Simulation summary

Formula & Symmetry & Case & Method & V/N [Å^3/atom] & experiment \\
\hline
MnCo & R-3m & - & r²SCAN & 12.2 & - \\
FeMnGe2 & P2_1 & - & r²SCAN & 13.6 & - \\
WMg3O6 & P2_1/c & - & HSE & 10.2 & - \\
skutterudite Ge3Ir2S3 & - & - & r2SCAN+rVV10 & 17.9 & - \\
Sn2Au2Ba & P4/nmm & - & r²SCAN & 26.3 & volume 25.76 Å³/atom (273 K, diffraction) \\
STAS (TaAl3Sr3Si2O14) & - & - & r2SCANh & 12.7 & - \\
Nb3C & C2221 & no spin & r²SCAN & 15.4 & - \\
CaAs2P & P-1 & - & r²SCAN & 22.4 & - \\
MnVO4 & Imma & - & HSE & 10.7 & - \\
TiVTc2 & Fm-3m & - & r²SCAN & 14.1 & - \\
InHgCuTe3 & C222_1 & - & r²SCAN & 32.0 & - \\
MgAg2GeTe4 & I-4 & - & r2SCAN+rVV10 & 31.4 & - \\
SrPd2Ag3 & P6/mmm & - & r²SCAN & 20.2 & - \\
scandium aluminate & R-3 & - & r²SCAN & 10.0 & ScAlO3 (Pnma): volume 9.30 Å³/atom (283 K, diffraction) \\
WBaN3 & P2_1/c & - & HSE06+D3 & 15.9 & - \\
titanium nitride & - & - & r²SCAN & 9.5 & volume 9.51 Å³/atom (diffraction) \\
rocksalt strontium polonide & - & - & r²SCAN & 40.3 & volume 39.23 Å³/atom (diffraction) \\
Pd7Mo & C2/m & - & r²SCAN & 14.8 & - \\
SnMgBi2O6 & R3 & - & HSEsol & 13.0 & - \\
cadmium polonide & F-43m & - & HSE & 38.5 & volume 37.01 Å³/atom (diffraction) \\
Zn4SrO5 & P3m1 & - & r²SCAN & 13.4 & - \\
Ni6TaHf & P-6m2 & - & r²SCAN & 12.3 & - \\
Tm3B5O12 & Pmna & - & GGA-PBEsol & 9.0 & - \\
AgS2 & Pa-3 & - & r²SCAN & 19.8 & - \\
SnSr2 & Pnma & - & r²SCAN & 38.3 & volume 37.94 Å³/atom (diffraction) \\
HgFe2O4 & Fd-3m & - & r2SCAN+U & 12.2 & - \\
Ga2ZnTi & P4/mmm & - & r²SCAN & 14.8 & - \\
InZnBa3 & Cmcm & - & r²SCAN & 42.6 & - \\
NiMn3Hf2 & P6_3/mmc & - & r²SCAN & 15.6 & - \\
Ti5O2 & C2/c & - & r2SCAN+rVV10 & 12.8 & - \\
ZnCd4Te5 & R3m & - & r²SCAN & 33.9 & - \\
cadmium phosphorus triselenide & R-3 & - & r2SCAN+rVV10 & 24.8 & - \\